Computed values

When HfMoSi in Pnma is calculated with vdW-DF-cx, the calculated band gap is 0.0 eV.
When ordered In0.75Ga0.25Se in P3m1 (-0.8% strain applied along the [11-20] axis) is calculated with PBE0@PBE, the calculated band gap is 1.7 eV.
When PtCe in Pm-3m is calculated with AM05, the calculated band gap is 0.0 eV. Measurements on PtCe (CrB type, Cmcm) find a band gap of 0 eV (a metal, no gap).
When SnAlIrCa in Cmc2_1 (under 2 GPa) is calculated with r2SCAN+SOC, the calculated band gap is 0.0 eV.
When PdMnZr4P2 in Pm is calculated with PBEsol+SOC, the calculated band gap is 0.0 eV.
When Ga2Co3Mn in P-3m1 is calculated with OFR2, the calculated band gap is 0.0 eV.
When P2S3 in P21/c (on the lattice of As2S3) is calculated with HSE06+D3(BJ), the calculated band gap is 3.0 eV.
We ran r²SCAN on CdAgSbS4 in C2 (I-4-ordered) and found that its calculated band gap is 1.5 eV.
When CoSeS in Pmn2_1 (magnetic ordering: ferromagnetic) is calculated with HSE, the calculated band gap is 0.0 eV.
We ran HSE on In2AgCl7 in R-3m and found that its calculated band gap is 1.3 eV.
When Ga5N3Sb2 in R3m is calculated with r²SCAN, the calculated band gap is 0.0 eV.
We ran HSE on PtZrSi in P-62m and found that its calculated band gap is 0.0 eV.
When Al6N3P2As in Pmm2 is calculated with HSE, the calculated band gap is 0.0 eV.
When PdK2S2 in Cmc2_1 is calculated with OFR2, the calculated band gap is 1.2 eV.
We ran GGA-PBEsol on HfTa3Nb4 in I41/amd and found that its calculated band gap is 0.0 eV.
We ran HISS on ZrPdSi in Pnma (at 4 GPa) and found that its calculated band gap is 0.0 eV.
When Ni2CoIr3La18 in P-1 (under 6 GPa) is calculated with HSE, the calculated band gap is 0.0 eV.
We ran LC-ωPBE on NbBiSn2O6 in R3 (+3% strain applied along the [11-20] axis) and found that its calculated band gap is 7.2 eV.
When Pd4Co3Fe3 in P3m1 is calculated with HSE, the calculated band gap is 0.0 eV.
We ran GW (G0W0 from HSE06) on ZnPb5Se6 in C2/m (+3% strain applied along the [001] axis) and found that its calculated band gap is 1.0 eV.
We ran HSE06+D3 on nitrogen dioxide in P-1 and found that its calculated band gap is 4.3 eV.
When ordered In2Si1.5Ge0.5O7 in R-3m is calculated with HSE, the calculated band gap is 3.6 eV.
When CoIrZr2 in R-3m (+2.25% shear, axes [110] and [001]) is calculated with HSE, the calculated band gap is 0.0 eV.
When CuAs2O6 in P-1 (-2.4% uniaxial strain along [010], other dimensions held) is calculated with HSE06+D3, the calculated band gap is 4.0 eV.
We ran DFT-LDA on AgCuHgSnSe4 in Ama2 and found that its calculated band gap is 0.0 eV.
When C8H12N4 in P-1 (-1.2% uniaxial strain along [001]) is calculated with rVV10, the calculated band gap is 2.9 eV.
We ran HSE06+D3 on C4H5I3O3 in P-1 (under 6 GPa) and found that its calculated band gap is 2.5 eV.
When C6H6N2OS2 in P21 is calculated with HSE06+D3(BJ), the calculated band gap is 2.8 eV.
When MnPdCoFe3 in P3m1 is calculated with HISS, the calculated band gap is 0.0 eV.
We ran GGA-PBEsol on NiLa4O8 in Cmmm and found that its calculated band gap is 0.7 eV.
We ran r2SCAN+D3(BJ) on rhombohedral bismuth telluride (+1.6% strain applied along the [0001] axis) and found that its calculated band gap is 0.8 eV. Experiment gives unstrained Bi2Te3 (rhombohedral, R-3m) a band gap of 0.14 eV (ceramic, 300 K, FTIR optical absorption).
We ran HSE on ordered In0.6Al0.4P in R3m (-3% biaxial (11-20) strain at constant perpendicular cell length) and found that its calculated band gap is 1.5 eV. As measured, In0.6Al0.4P (alloy, P63mc) has a band gap of 2.23 eV (nanostructure, 300 K, photoluminescence).